DFT results

| crystal | symmetry | case | functional | remark | result | experiment |
|---|---|---|---|---|---|---|
| S₄O₁₅I₂ | P1 | Se substituting for I (site 1 of 2), 16.7% Se | HSE06+D3(BJ) | doubtful | calculated largest eigenvalue gap in the neighborhood of the Fermi level 2.163 eV | - |
| ordered Ga₀.₂₅Al₀.₇₅As | I4̄2m | - | r2SCAN | - | calculated largest eigenvalue gap in the neighborhood of the Fermi level 1.804 eV; calculated electronic gap between occupied and empty levels 1.804 eV | Ga0.25Al0.75As (alloy, F-43m): band gap 2.0 eV (300 K, indirect, Schottky barrier photoresponse) |
| MgCd₂Zn₃S₆ | Cm | Hg substituting for Zn (site 1 of 3), 1 in 9 | TASK | - | calculated largest eigenvalue gap in the neighborhood of the Fermi level 3.045 eV; calculated electronic gap between occupied and empty levels 3.045 eV | - |
| CuAsO₄ | C2/c | neutral vacancy on the Cu sublattice, 36-atom cell | HSE06 | - | calculated largest eigenvalue gap in the neighborhood of the Fermi level 1.116 eV; calculated electronic gap between occupied and empty levels 0.900 eV; total magnetic moment per cell 3 μB; maximum local spin moment 0.672 μB | - |
| eulytine (bismuth orthosilicate) | - | vanadium substituting for Bi, 1 in 8 | r2SCAN | doubtful: the run may have ended in a false, metastable or unconverged electronic or spin state | calculated largest eigenvalue gap in the neighborhood of the Fermi level 2.336 eV; calculated electronic gap between occupied and empty levels 0.000 eV | undoped Bi4Si3O12 (I-43d): optical gap 4.35 eV (single crystal, transmission cut-off wavelength) |
| Mg5Zn3O8 | Pm | - | DD-RSH-CAM | - | calculated largest eigenvalue gap in the neighborhood of the Fermi level 6.195 eV; calculated electronic gap between occupied and empty levels 6.195 eV | - |
| InGa₅P₆ | Pmm2 | Al substituting for Ga (site 1 of 3), 3.33% Al | r2SCAN | - | calculated largest eigenvalue gap in the neighborhood of the Fermi level 1.739 eV; calculated electronic gap between occupied and empty levels 1.739 eV | - |
| ZrS2Br2 | - | sheet | LDA | - | calculated largest eigenvalue gap in the neighborhood of the Fermi level 1.466 eV; calculated electronic gap between occupied and empty levels 1.466 eV | - |